{"compound": "BaCa3Se4", "space_group": "R-3m, No. 166", "method": "r2SCAN+rVV10", "cell volume per atom [Å³/atom]": 28}
{"compound": "NdY2Ta3O12", "space_group": "C2/c, No. 15", "method": "r2SCAN", "cell volume per atom [Å³/atom]": 13}
{"compound": "ScMg7N2", "space_group": "P-3m1", "method": "PBEsol", "cell volume per atom [Å³/atom]": 18}
{"compound": "Cs2KAg", "space_group": "P2_1/m, No. 11", "method": "r2SCAN", "cell volume per atom [Å³/atom]": 69}
{"compound": "LuVIr2SbAs", "space_group": "P-4m2, No. 115", "method": "HSE06", "cell volume per atom [Å³/atom]": 19}
{"compound": "AgCdIn2", "space_group": "P4/mmm, No. 123", "method": "r2SCAN", "cell volume per atom [Å³/atom]": 22}
{"compound": "ScTi3B6", "space_group": "Amm2, No. 38", "method": "r2SCAN", "cell volume per atom [Å³/atom]": 10}
{"compound": "NbVO5", "space_group": "C2", "method": "r2SCAN+U", "cell volume per atom [Å³/atom]": 11}
{"compound": "Na4GaAlTa2O10", "space_group": "Pmc21", "method": "r2SCAN", "cell volume per atom [Å³/atom]": 12}
{"compound": "AlB4P4N", "space_group": "R3m, No. 160", "method": "r2SCAN", "cell volume per atom [Å³/atom]": 12}
{"compound": "SrMn(CO3)2", "space_group": "P-1", "method": "r2SCAN+U", "cell volume per atom [Å³/atom]": 12}
{"compound": "Ba2HgTeO6", "space_group": "Fm-3m, No. 225", "method": "r2SCAN+rVV10", "cell volume per atom [Å³/atom]": 15}
{"compound": "Sc2O3 (scandium sesquioxide)", "space_group": "C2/m, No. 12", "method": "PBE0", "cell volume per atom [Å³/atom]": 12, "measured": "Sc2O3 (Ia-3): volume 11.80 Å³/atom (diffraction)"}
{"compound": "NiVO3", "space_group": "P-1", "method": "r2SCAN+U", "cell volume per atom [Å³/atom]": 10}
{"compound": "α-MgH2", "space_group": "P42/mnm", "method": "r2SCAN", "cell volume per atom [Å³/atom]": 10, "measured": "volume 10.27 Å³/atom (diffraction)"}
{"compound": "AgPd2Al5O8(OH)2", "space_group": "P2/m", "method": "r2SCAN", "cell volume per atom [Å³/atom]": 9}